Calculated properties

Formula; Symmetry; Case; Functional; Result; expt.
Bi2ScFeO6; #146; superlattice with a 1 + 1 repeat; LDA; volume 12.7 Å³ per atom; -
ScVSiGe; #4; superlattice with a 2 + 2 repeat; PBE; volume 16.1 Å³ per atom; -
BaSrAl8; P4/mmm; 1 + 1 superlattice; PBEsol; volume 22.4 Å³ per atom; -
InS; -; sheet; PBE+D3(BJ); "lattice constant a 3.871 Å; mean distance to the nearest neighbour 2.535 Å; height between the outermost atoms 5.193 Å"; -
Mg2ZnCdHg2Te6; #25; superlattice with a 1 + 1 repeat; r2SCAN; computed band gap 1.06 eV; -
anatase hafnium dioxide; -; -; PBE; static dielectric constant 13.4; HfO2 (phase not stated): static permittivity = 25 (298 K)
ScInAlGaO6; R3; 2 + 2 superlattice; PBE; volume 10.8 Å³ per atom; -
B2NP; #160; -; PET-OMat-S (machine-learned potential); formation energy -0.31 eV per atom; -
LiSbS3; #161; -; PET-OMat-S (machine-learned potential); volume 20.7 Å³ per atom; -
ordered Ta0.5Nb0.5MoS4; #6; superlattice with a 1 + 1 repeat; r2SCAN+D3(BJ); "density 5.399 g/cm³; mean distance to the nearest neighbour 2.420 Å; lattice constant a 5.658 Å; lattice constant b 3.259 Å; lattice constant c 12.20 Å; β of the conventional cell 99.05 °"; -
ordered InTe0.5Se0.5; -; ultrathin sheet, two stacked monolayers, same orientation, selenium over hollow sites; PBE; computed smallest direct gap 0.895 eV; -
CoBr2 (cobalt dibromide); -; ultrathin sheet, untwisted bilayer, Br over a subsurface Br site of the other layer; HSEsol; magnetic moment 1.00 μB per atom; -
ordered Ba0.5Sr0.5TiO3; #51; superlattice with a 2 + 2 repeat; PBEsol; volume 12.2 Å³ per atom; -
ordered Al0.5In0.5P0.5As0.5; #160; -; SevenNet-l3i5 (machine-learned potential); volume 25.1 Å³ per atom; -
ordered Cs0.5K0.5AlF4; #115; superlattice with a 1 + 1 repeat; PET-MAD-S 1.6 (machine-learned potential); volume 17.7 Å³ per atom; -
Co2NiCu; #10; -; PBE; magnetic moment 0.94 μB per atom; -
SrZnNF; P4/nmm; -; PET-MAD-S 1.6 (machine-learned potential); volume 14.2 Å³ per atom; -
YScAlN3; #13; superlattice with a 2 + 2 repeat; PBEsol; "mean distance from Sc to its 6 nearest neighbours 2.240 Å; mean distance from Al to its 6 nearest neighbours 2.162 Å"; -
B4N2AsP; #160; superlattice with a 2 + 2 repeat; PBE; "density 3.921 g/cm³; mean distance to the nearest neighbour 1.710 Å; lattice constant a 2.970 Å; lattice constant c 58.93 Å; mean distance from P to its 4 nearest neighbours 1.896 Å; mean distance from As to its 4 nearest neighbours 1.969 Å"; -
ScInB2O6; #148; superlattice with a 1 + 1 repeat; MACE-MPA-0 (machine-learned potential); "shear modulus (Hill average) 71.92 GPa; Young's modulus (Hill average) 186.0 GPa; highest zone-centre vibration of the computed cell 1161 cm⁻¹; Poisson's ratio (Hill average) 0.293; longitudinal speed of sound in a polycrystal 7.523 km/s; transverse speed of sound in a polycrystal 4.071 km/s"; -
NbWSe4; #187; -; vdW-DF-cx; density of states within about 0.4 eV of the Fermi level 0.402 states/eV per atom; -
AlSb (aluminium antimonide); -; -; PET-OMAD-S (machine-learned potential); volume 29.2 Å³ per atom; volume = 28.86 Å³/atom (diffraction)
TaSnC2; P3m1; 2 + 2 superlattice; PBEsol; volume 14.8 Å³ per atom; -
ThNCl (thorium nitride chloride); #129; -; PET-MAD-S 1.6 (machine-learned potential); formation energy -2.48 eV per atom; -